Calculated properties

BaAl2S4 (I422) by r2SCAN meta-GGA -> V/N 26 Å3/atom
alpha-ThNi2P2 by r2SCAN meta-GGA -> V/N 16 Å3/atom
Y2Zn17 (R-3m) by r2SCAN meta-GGA -> V/N 15 Å3/atom; vs experiment: volume = 16.07 Å³/atom (diffraction)
Au(NH3)Br (P21/m) by r2SCAN+D4 -> V/N 14 Å3/atom
LiYZnPo3 (Cmc2_1) by r2SCAN+rVV10 -> V/N 33 Å3/atom
Na6HCl3 (P4mm) by r2SCAN+rVV10 -> V/N 24 Å3/atom
ReOBr2 (C2/m) by optB86b-vdW -> V/N 21 Å3/atom
Sr2Au6Cd5O2 (I4/mmm), no spin by r2SCAN+rVV10 -> V/N 18 Å3/atom
ThAsSe (P4/nmm) by r2SCAN+rVV10 -> V/N 24 Å3/atom
Mg3Pd3GeSb2 (P3m1) by r2SCAN meta-GGA -> V/N 20 Å3/atom
YPd2Au (P4/mmm) by r2SCAN meta-GGA -> V/N 18 Å3/atom
CsZnCl3 (Immm) by r2SCAN meta-GGA -> V/N 32 Å3/atom
Ir2ZrSi (P6_3/mmc) by r2SCAN meta-GGA -> V/N 16 Å3/atom
P4O10 (phosphorus pentoxide) (R3c) by r2SCAN meta-GGA -> V/N 17 Å3/atom; vs experiment: volume = 14.59 Å³/atom (diffraction)
Tl2PbSe2 (P-3m1) by r2SCAN+rVV10 -> V/N 31 Å3/atom
Tl2BaSe2 (R-3m) by r2SCAN+rVV10 -> V/N 33 Å3/atom